PBEsol+D3(BJ) run on cesium indium tin fluoride CsInSnF6 [P312] (remark: doubtful: it relaxed to a cell whose proportions differ from the given one's by over 8%) finished: orientationally averaged effective hole mass (harmonic average) = 3.054 m₀
r²SCAN run on Ti5Mo3 intermetallic [P4/mmm], ε_[001] = -0.75%, uniaxial finished: cell volume per atom = 16.2 Å³ per atom
LDA run on yttrium iron antimonide Y6FeSb2 [P-62m] finished: D(E) averaged from about 0.2 eV below to about 0.2 eV above EF = 1.052 states/eV per atom, highest spin moment of any atom = 0.000 μB
r²SCAN run on AuCu3-type YPd3 finished: cell volume per atom = 17.2 Å³ per atom; vs experiment: volume = 16.83 Å³/atom (diffraction)
SevenNet-0 (machine-learned potential) run on Cd4Ag5 intermetallic [I4/mmm] finished: Hill shear modulus = 13.12 GPa, Young's modulus (Voigt–Reuss–Hill average) = 37.13 GPa, elastic constant C11 = 90.34 GPa, elastic constant C12 = 63.52 GPa, elastic constant C13 = 64.87 GPa, elastic constant C33 = 88.35 GPa
PET-OMat-S (machine-learned potential) run on cobalt copper antimonide Co3Cu3Sb2 [Amm2] finished: ΔEf = 0.13 eV atom⁻¹
GGA-PBEsol run on AgPt2CoAl4 intermetallic [Cmmm] finished: cell volume per atom = 13.9 Å³ per atom
HLE17 run on iron cobalt aluminum oxide FeCoAl4O8 [F-43m] (remark: not the ground state) finished: D(E) averaged from about 0.4 eV below to about 0.4 eV above EF = 0.333 states/eV per atom, spin polarization P close to the Fermi level = -100 %, highest spin moment of any atom = 3.644 μB
PET-OMat-S (machine-learned potential) run on MoMnFeZn intermetallic [F-43m] finished: cell volume per atom = 12.5 Å³ per atom
PET-OMAD-S (machine-learned potential) run on WMoRuIr5 [Pmm2] finished: ΔEf = -0.27 eV atom⁻¹
SCAN0 run on FeAsSe [P21/c] finished: calculated minimum vertical band gap = 2.115 eV; vs experiment: band gap = 0.6 eV (arsenopyrite type, ceramic, thermal gap, from data at 600-900 K, resistivity versus temperature)
DD-PBE0 run on carbon ditelluride [Pbcn], +1.2% equibiaxial strain in (001) finished: calculated band gap = 1.98 eV